First-principles data

tetragonal Pt<sub>4</sub>Si<sub>5</sub> in #139
functional: MACE-MPA-0 (machine-learned potential)
remark: doubtful: it relaxed to a cell whose proportions differ from the given one's by over 8%
mean atomic volume: 14.6 Å³ per atom

hexagonal Ni<sub>2</sub>Ge (dinickel germanide) in #194, uniaxial [11-20] strain of -1.6%
functional: DFT (r2SCAN)
mean atomic volume: 11.5 Å³ per atom

monoclinic SnCu<sub>3</sub>In<sub>2</sub>Sb<sub>3</sub> in #8, uniaxial [010] strain of -1.5%
functional: PET-MAD-S 1.6 (machine-learned potential)
mean atomic volume: 22.3 Å³ per atom

IrCu3Al3 in R3m
functional: hybrid DFT (HSE06)
mean atomic volume: 13.7 Å³ per atom

monoclinic Zr<sub>2</sub>NbTe<sub>3</sub>SSe<sub>2</sub> in #8
functional: optPBE-vdW
mean atomic volume: 27.7 Å³ per atom

Sc2GeSe4 in C2/m
functional: hybrid DFT (HSE06)
mean atomic volume: 24.6 Å³ per atom

FeB-type HfSi in Pnma
functional: MS-PBEl
mean atomic volume: 16.9 Å³ per atom
measured: volume 16.97 Å³/atom (diffraction)

orthorhombic Pt<sub>4</sub>MoTa in #47
functional: MACE-MPA-0 (machine-learned potential)
mean atomic volume: 15.8 Å³ per atom